At the DFT-LDA level, Au (space group I4/mmm) shows a cell volume per atom of 16.8 Å³/atom. When Au (Fm-3m) is measured, the volume is 16.88 Å³/atom (293 K, diffraction).
According to GGA-PBE, Al2ZnP2I2 (space group C2, no. 5) ((001) biaxial strain, ε = +1%) has a cell volume per atom of 28.9 Å³/atom.
At the PET-MAD-S 1.6 (machine-learned potential) level, SnGe2S3 (space group Immm, no. 71) shows a cell volume per atom of 21.6 Å³/atom.
At the PET-MAD-S 1.6 (machine-learned potential) level, HfZr3N4 (space group C2/m) (-1% uniaxial strain along [100]) shows a cell volume per atom of 12.0 Å³/atom.
At the MACE-MPA-0 (machine-learned potential) level, PdSi (space group P213) shows a cell volume per atom of 14.2 Å³/atom. As measured, PdSi (Pnma) has a volume of 14.65 Å³/atom (diffraction).
At the PET-MAD-S 1.6 (machine-learned potential) level, Ti2ZrBa3O9 (space group Amm2, no. 38) shows a cell volume per atom of 13.5 Å³/atom.
According to GGA-PBE, V2CdGeO6 (space group R3, no. 146) has a cell volume per atom of 12.2 Å³/atom.
At the SevenNet-0 (machine-learned potential) level, AgRbF3 (space group Pm-3m, no. 221) (optimized from a Cmmm geometry) shows a cell volume per atom of 17.4 Å³/atom. Measurements on AgRbF3 (I4/mcm) find a volume of 16.94 Å³/atom (diffraction).
At the revTPSS level, GaInO3 (space group Pm-3m, no. 221) shows a cell volume per atom of 11.0 Å³/atom. Measurements on GaInO3 (P63/mmc) find a volume of 11.42 Å³/atom (diffraction).
According to SevenNet-0 (machine-learned potential), Sn4Cu3Au (space group P2/m, no. 10) ((001) biaxial strain, ε = +1.6%) has a cell volume per atom of 20.6 Å³/atom.
At the GGA-PBEsol level, Cd2AsI (space group R-3m) (+1% biaxial strain in the (10-10) plane) shows a cell volume per atom of 26.3 Å³/atom.
At the GGA-PBE level, IrCo2PdGe2 (space group P-6m2, no. 187) shows a cell volume per atom of 13.7 Å³/atom.
According to PET-OMAD-S (machine-learned potential), CSi2 (space group P3m1, no. 156) has a cell volume per atom of 12.7 Å³/atom.
At the PBE+D3(BJ) level, GaIn2Te2S2 (space group Pm, no. 6) shows a cell volume per atom of 28.3 Å³/atom.
According to r²SCAN, AlNaK2F6 (space group Fm-3m, no. 225) ((111) biaxial strain, ε = -1%) has a cell volume per atom of 13.0 Å³/atom. In the lab, unstrained AlNaK2F6 (Fm-3m) shows a volume of 13.36 Å³/atom (diffraction).
According to GGA-PBEsol, Li4Cl3Br (space group C2/m, no. 12) ((001) biaxial strain, ε = +1.5%) has a cell volume per atom of 17.5 Å³/atom.